DFT results

r²SCAN+D3(BJ) run on 1T-VSe2 in P-3m1, applied [1-100]–[11-20] shear of +4.5% finished: average nearest-neighbor distance ⟨d_NN⟩ = 2.464 Å, minimum first-shell coordination distance d_min of V = 2.464 Å, maximum distance from V to its first-shell neighbors = 2.515 Å
PET-OMat-S (machine-learned potential) run on Ba2ZnO3 (barium zinc oxide) in Cmc21 finished: V/N = 19.2 A^3/atom [lab value: Ba2ZnO3 (C2/c): volume = 17.36 Å³/atom (diffraction)]
MACE-MPA-0 (machine-learned potential) run on NbSi4C2Ge3 in Imm2 finished: lowest optical phonon frequency at Γ (imaginary shown as negative) = 67.53 cm⁻¹
PBEsol run on NbW7 intermetallic in P4/mmm finished: computed E_gap = 0.00 eV
HSE06 run on Na2YAuI5Br in P1 finished: computed minimum direct band gap = 3.553 eV
PBEsol run on InCuOS in R-3m finished: B_0 = 113 GPa
r2SCAN run on Ir4Sb3AsTe4 in Cm finished: longitudinal wave velocity of the polycrystalline aggregate = 4.720 km s⁻¹, S-wave velocity of the polycrystalline material = 2.726 km s⁻¹, elastic Debye temperature θ_D = 318.7 K
r2SCAN run on Ga5As3Sb2 in Imm2 finished: formation energy = -0.34 eV/atom